| compound | space group | case | theory | remark | result | measured |
|---|---|---|---|---|---|---|
| ordered WGe0.5Si1.5 | Amm2 | - | PET-OMat-S (machine-learned potential) | - | formation enthalpy -0.21 eV per atom | - |
| Ta2NbTi2C5 | Cm | - | PBEsol | - | density of states within about 0.4 eV of the Fermi energy 0.310 states/eV per atom | - |
| vacancy-ordered double perovskite SnCs2I6 | - | V_{Cs}^0 center, 36-atom supercell, referenced to the pure elements | r2SCAN+D3(BJ) | doubtful: it includes the strain energy of another functional's geometry | E_form 4.96 eV | - |
| Si | C2/m | V_{Si}^0 center (site 2 of 4), 48-atom supercell, referenced to the pure elements | MACE-MPA-0 (machine-learned potential) | - | E_form 2.60 eV | - |
| BiSbTe3 | R3m | two-dimensional crystal, 3-layer-thick film | r2SCAN+rVV10 | doubtful | E_vac − E_CBM 4.42 eV | - |
| ZnS | P42/mnm | (001) facet, 7.6 Å thick layer | r²SCAN | - | calculated VBM–CBM gap 3.14 eV | bulk ZnS (F-43m): band gap = 3.72 eV (single crystal, 300 K) |
| ZnSiO3 | C2/m | - | revPBE | doubtful: it includes the strain energy of another functional's geometry | formation enthalpy -1.85 eV per atom | ZnSiO3 (phase not stated): formation enthalpy = -1262 kJ/mol |
| Si2C | Fd-3m | (001) facet, 10.1 Å thick layer | PBEsol | - | specific surface energy 0.98 J/m² | - |
| alpha-Sn | Fd-3m | - | PBE | - | Poisson's ratio from the Hill-averaged bulk and shear moduli 0.260; isotropic aggregate VP 3.438 km/s; polycrystalline shear wave velocity 1.959 km/s; θD^el 194.8 K | Debye temperature = 210 K (gray); Sn (I41/amd): transverse speed of sound = 1.67 km/s (293 K, isotropic solid); Sn (beta (white tin), I41/amd): Poisson's ratio = 0.33; Sn (phase not stated): longitudinal speed of sound = 3.32 km/s (plate (bulk) velocity) |
| HfSSe | C2/m | two-dimensional crystal, 1-layer-thick film | PBEsol | doubtful: it includes the strain energy of another functional's geometry | formation enthalpy -1.45 eV per atom | - |
| CrTi2N3 | P-3m1 | (10-10) facet, 10.3 Å thick layer | PBEsol | doubtful: the result may have an error that comes from the set-up or the analysis | maximum atom-resolved spin moment 1.579 μ_B | - |
| scrutinyite (PbO2) | - | V_{Pb}^0 center, simulation box of 24 atoms | PBE0 | - | calculated largest gap near EF 1.268 eV; calculated HOMO-LUMO gap 1.268 eV; total spin moment per cell 4 μ_B; maximum atom-resolved spin moment 0.859 μ_B | undoped PbO2 (β, P42/mnm): optical gap = 1.7 eV |
| FeSi-type AlPt | - | (001) facet, 12.2 Å thick layer | PBEsol | - | work function φ 4.55 eV | - |
| Ti2ZnMgO6 | R3 | - | rigid-ion Morse (force field) | - | volume 10.5 Å3/atom | - |
| ordered Ga0.8Al0.2Sb | Imm2 | (100) facet, 6.6 Å thick layer | PBE | doubtful: the gap is so narrow that the bands may be crossed or inverted | calculated VBM–CBM gap 0.13 eV | Ga0.8Al0.2Sb (alloy, F-43m): band gap = 0.94 eV (300 K, cast ingot, p-type 8.6e17 to 2.8e18 cm-3, optical) |
| CuRb3O2 | P21/c | V_{O}^0 center (6-fold site), simulation box of 24 atoms | r²SCAN | - | average outward displacement of the defect's nearest neighbors -0.058 angstrom; maximum displacement of a host atom from its unrelaxed position 0.196 angstrom | - |
| ordered Ga0.5Al0.5N | P3m1 | (11-20) facet, 9.4 Å thick layer | rev-vdW-DF2 | - | E_vac − E_VBM 6.05 eV | - |
| Mg2Cs2Br3I3 | Pm | - | HSE06 | - | calculated largest gap near EF 4.662 eV; calculated HOMO-LUMO gap 4.662 eV | - |
| RhNi2Al3 | C2/m | - | PBE | - | density of states within about 0.4 eV of the Fermi energy 0.465 states/eV per atom | - |
| Cd3MgS2Se2 | Cm | (010) facet, 6.3 Å thick layer | PBEsol | - | specific surface energy 0.44 J/m² | - |
| ZnMg2O3 | Immm | V_{Zn}^0 center, simulation box of 30 atoms | PBE | - | total spin moment per cell 2 μ_B; maximum atom-resolved spin moment 0.166 μ_B | - |
| fluorite-type Sn2Pt | - | (111) facet, 7.6 Å thick layer | PBEsol | - | density of states within about 0.2 eV of the Fermi energy 0.517 states/eV per atom | - |
| ZnSiN2 | P3m1 | V_{Zn}^0 center, -0.75% biaxial strain in the (0001) plane of the ordered structure, 36-atom supercell, referenced to the pure elements | PBEsol | - | E_form 3.09 eV | - |
| ordered In0.5Ga0.5Sb | P3m1 | - | PBE | - | wavenumber of the lowest-lying optical phonon at the Brillouin zone centre (negative if imaginary) 32.79 1/cm | - |
| Bi4S4Br3Cl | Pm | - | LAK | - | electron effective mass m* 0.47 mₑ | - |
| ordered CdSe0.75Te0.25 | Pmm2 | - | PBEsol | - | lattice parameter along the a axis 4.370 angstrom; unit-cell parameter b 8.740 angstrom; lattice parameter c 6.153 angstrom; ρ 5.753 g/cm³; mean distance to the closest neighbouring atom 2.651 angstrom; average distance from Se to its 4 nearest neighbors 2.640 angstrom | - |
| AlCo2Nb | P4/mmm | - | PBEsol | - | density of states within about 0.4 eV of the Fermi energy 0.789 states/eV per atom | - |
| ordered Mg0.2Hg0.8Te | I-4m2 | (100) facet, 4.6 Å thick layer | PBE | doubtful: it includes the strain energy of another functional's geometry | specific surface energy 0.16 J/m² | - |
| tetragonal LaC2 | I4/mmm | - | r²SCAN | - | lattice parameter along the a axis 3.950 angstrom; lattice parameter c 6.572 angstrom | a = 3.94, c = 6.572 Å (body-centred tetragonal) |
| Ta3Ge4Si2 | C2 | (001) facet, 13.4 Å thick layer | PBEsol | - | work function φ 4.37 eV | - |
| Ta3Hf2C5 | Immm | (010) facet, 6.8 Å thick layer | PBEsol | - | specific surface energy 1.79 J/m² | - |
| HgZn2MgSe4 | Pmm2 | - | LDA | - | highest Γ-point phonon frequency of the simulation cell 319.6 1/cm | - |